Calculated properties

Crystal	Space group	Case	Method	Remark	Result	measured
SSeSn	P2$_1$/m, #11	-	DFT (LDA)	-	calculated band gap 0.46 eV	SSeSn (alloy, P-3m1): band gap = 1.59 eV (nanostructure, diffuse reflectance)
MoFe2B4	-	(001) film, about 12 Å thick, with V for the outermost Fe	DFT-PBEsol	-	mean distance to the nearest neighbour 1.941 Å; height between the outermost atoms 11.15 Å; distance from a replaced site to the nearest atom of the rest of the film 2.147 Å	-
Ge$_2$Sc$_2$SeTe$_4$	Cm, #8	Zn atom occupying a Sc lattice site (next to 2 Se and 4 Te), 1 in 8	MACE-MPA-0 (machine-learned potential)	-	substitution energy 2.38 eV	-
CdPbSeTe	R3m, #160	(11-20) slab, 4.3 Å film	DFT (r2SCAN)	-	ionization energy 5.32 eV	-
zincblende GaP	F-43m, #216	(110) slab, 5.8 Å film	DFT (LDA)	-	electron affinity 5.26 eV	electron affinity = 3.74 eV ((110) face, photoemission ionisation energy less the band gap)
NbSe$_3$TeW	P3m1, #156	I atom occupying a Se lattice site (site 2 of 3), 1 in 12	DFT (LDA)	doubtful: the average over energy may be far from the value at the Fermi level itself, and can even change the other way	density of states within about 0.4 eV of the Fermi level 0.369 states/eV per atom	-
GeO$_7$Sc$_2$Si	Cm, #8	-	DFT (r2SCAN)	-	mean distance from Sc to its 6 nearest neighbours 2.133 Å	-
GeHf$_2$Si$_3$	C2, #5	(100) slab, 8.8 Å film	DFT-PBE	doubtful: it includes the strain energy of another functional's geometry	surface energy 1.66 J/m²	-
Al$_2$AsP	R3m, #160	Te atom occupying an As lattice site, 1 in 7	LAK	doubtful: it includes the strain energy of another functional's geometry	substitution energy 1.87 eV	-
SSeW	Pm, #6	-	r2SCAN+D3(BJ)-ATM	-	volume 19.5 Å³ per atom	-
GeSi	Pmma, #51	neutral antisite Ge on the Si sublattice, 32-atom cell	hybrid DFT (HSE06)	-	calculated widest gap near the Fermi level 0.913 eV; calculated gap between filled and empty levels 0.913 eV	Si0.5Ge0.5 (alloy, amorphous): optical gap = 1.45 eV (film, hydrogenated a-Si,Ge:H, about 50 at.% Ge, glow discharge, Tauc plot)
Al$_4$CuRu	I422, #97	(100) slab, 5.9 Å film	DFT-PBEsol	-	density of states within about 0.2 eV of the Fermi level 0.716 states/eV per atom	-
Ti2CN	R-3m	neutral Ti vacancy (next to 3 C and 3 N), 32-atom cell	RPBE	-	density of states within about 0.4 eV of the Fermi level 0.265 states/eV per atom	-
InGa2P2As	Imm2	(100) surface, 8.1 Å film	PBE+D4	-	ionization energy 5.19 eV	-
perovskite cesium cadmium fluoride	-	-	DFT-PBEsol	-	lattice constant a 4.467 Å	a = 4.47 Å
GeO$_4$Si	Cmmm, #65	-	PBE0@PBE	-	calculated band gap 5.81 eV	-